- CaMn2As2 (P-3m1), +1% biaxial strain in the (0001) plane: SevenNet-l3i5 (machine-learned potential) (remark: not the ground state) lowest optical phonon at the zone centre (negative if imaginary) 91.20 cm⁻¹
- SrGe₄O₉ (No. 5): r2SCAN meta-GGA mean distance from the Sr site to its 7 nearest neighbours 2.601 Å
- Ba2CaSnSe4 (P2/m): GAM (remark: doubtful: it includes the strain energy of another functional's geometry) energy of formation -1.32 eV per atom
- BN (boron nitride) (No. 42), under +6.75% shear between [001] and [100]: DFT-LDA energy relative to the unstrained cell 43.46 meV/atom, shear stress 23.53 GPa
- Ag₄V (No. 12): r2SCAN meta-GGA density of states within about 0.4 eV of the Fermi level 0.466 states/eV per atom, shear modulus (Hill average) 38.73 GPa, Young's modulus (Hill average) 103.4 GPa, highest zone-centre vibration of the computed cell 194.4 cm⁻¹, largest spin moment on one atom 2.735 μB, Poisson's ratio (Hill average) 0.335
- WTiSSe₃ (No. 156): GFN1-xTB (tight binding) (remark: doubtful: it relaxed to a cell whose proportions differ from the given one's by over 8%) bulk modulus 54 GPa
- Pt₂Ta (No. 71), external pressure of 12 GPa: HSEsol volume 14.8 Å³ per atom [expt.: Pt2Ta (Cmcm) at ambient pressure: volume 15.90 Å³/atom (diffraction)]
- Lu₂RbCsO₄ (No. 187): DFT (PBEsol) hole mass (harmonic mean over directions) 1.427 m_e, shear modulus (Hill average) 51.03 GPa, Young's modulus (Hill average) 129.3 GPa, elastic constant C11 203.4 GPa, elastic constant C12 57.16 GPa
- In₂RuFeSc₂ (No. 38), under uniaxial strain of +3.6% in the [100] direction: MACE-MPA-0 (machine-learned potential) lowest optical phonon at the zone centre (negative if imaginary) 73.71 cm⁻¹
- CuLaBaS₂Te (No. 63): PBEsol+D3 mean electron mass 0.72 electron masses
- CaCsP (No. 129), +0.5% biaxial strain parallel to (001): r2SCAN+D4 energy relative to the unstrained cell 0.252 meV/atom, mean in-plane stress, positive in tension 0.233 GPa
- CuSr₂O₂Cl (No. 166): DFT (PBEsol) lowest optical phonon at the zone centre (negative if imaginary) 57.93 cm⁻¹, mean lattice thermal conductivity at 300 K 3.993 W/(m K), lattice thermal conductivity across the c axis at 300 K 4.251 W/(m K), lattice thermal conductivity along the c axis at 300 K 3.476 W/(m K), mean lattice thermal conductivity at 300 K with a single isotope of each element 4.029 W/(m K), mean electronic relative permittivity 3.751